monoclinic Hf$_2$ZrGeO$_8$ (P2, monoclinic) was studied in PBEsol, where its volume equals 13.1 Å³/atom. Within PBE, rhombohedral ScYAl$_2$O$_6$ (R3, rhombohedral) is found to have a volume of 10.9 Å³/atom. Within PBE, monoclinic RuNiGe$_2$ (P2$_1$, monoclinic) ((010)-plane biaxial strain: +1.5%) is found to have a volume of 14.0 Å³/atom. Within PBEsol, tetragonal NbTiO$_4$ (P4/mmm, tetragonal) is found to have a volume of 9.6 Å³/atom. Within r2SCAN, monoclinic Ta$_5$NbN$_6$ (Cm, monoclinic) ((010)-plane biaxial strain: +0.5%) is found to have a volume of 11.5 Å³/atom. Within PBEsol, rhombohedral ZrMoMn$_2$Ru$_4$ (R$\bar{3}$m, rhombohedral) ((0001)-plane biaxial strain: -1.5%) is found to have a volume of 14.2 Å³/atom. Within MACE-MPA-0 (machine-learned potential), rhombohedral Ga$_3$Al$_2$Sb$_5$ (R3m, rhombohedral) (uniaxial [1$\bar{1}$00] strain of +1.5%) is found to have a volume of 30.1 Å³/atom. stibiocolumbite (SbNbO$_4$) was studied in MACE-MPA-0 (machine-learned potential), where its volume equals 14.5 Å³/atom. Measurements on SbNbO4 (Pna21) find a volume of 13.47 Å³/atom (diffraction). monoclinic Sn$_2$HfGeN$_4$ (Cm, monoclinic) was studied in PET-OMAD-S (machine-learned potential), where its volume equals 15.2 Å³/atom. trigonal WSiGe (P3$_2$12, trigonal) (uniaxial [0001] strain of +0.75%) was studied in PBEsol, where its volume equals 14.1 Å³/atom. monoclinic Mn$_3$FeSi$_2$O$_8$ (P2$_1$, monoclinic) was studied in PBE+U, where its volume equals 11.9 Å³/atom. wurtzite zinc(II) oxide (P6$_3$mc, hexagonal) was studied in r2SCAN+D3(BJ)-ATM, where its volume equals 11.7 Å³/atom. Experiment gives it a volume of 11.90 Å³/atom (293 K, diffraction). orthorhombic LuBi$_2$ (Cmce, orthorhombic) was studied in PW91, where its volume equals 30.1 Å³/atom. Within PBEsol, rhombohedral Cs$_2$HfCl$_3$I$_3$ (R3m, rhombohedral) is found to have a volume of 38.3 Å³/atom. Os (P63/mmc) was studied in PET-MAD-S 1.6 (machine-learned potential), where its volume equals 14.1 Å³/atom. In the lab, Os (P63/mmc) shows a volume of 13.98 Å³/atom (diffraction). alpha-quartz SiO2 (P3121) was studied in PBE, where its volume equals 13.4 Å³/atom. In the lab, SiO2 (P3121) shows a volume of 12.55 Å³/atom (diffraction). Within MACE-MPA-0 (machine-learned potential), rhombohedral In$_5$B$_2$Sb$_7$ (R3m, rhombohedral) is found to have a volume of 31.0 Å³/atom. Within PET-OMat-S (machine-learned potential), hexagonal Pt$_3$Zn$_3$Sn$_2$ (P$\bar{6}$m2, hexagonal) is found to have a volume of 17.3 Å³/atom. Within PET-MAD-S 1.6 (machine-learned potential), Cd3SSe2 (P-3m1) is found to have a volume of 22.0 Å³/atom. Within r2SCAN, tetragonal In$_2$BAlN$_4$ (I$\bar{4}$, tetragonal) ((001)-plane biaxial strain: +2%) is found to have a volume of 11.3 Å³/atom. Within RPBE, wurtzite aluminum antimonide is found to have a volume of 30.9 Å³/atom. Experimentally, AlSb (F-43m) has a volume of 28.86 Å³/atom (diffraction). Ti2Ta2Si3Ge (Pmm2) (+3.6% biaxial strain in the (001) plane) was studied in MACE-MPA-0 (machine-learned potential), where its volume equals 16.3 Å³/atom. Within SevenNet-0 (machine-learned potential), rhombohedral TaHfCN (R3m, rhombohedral) is found to have a volume of 11.6 Å³/atom. Within rSCAN, WC-type chromium monocarbide ((0001)-plane biaxial strain: -1%) is found to have a volume of 8.0 Å³/atom.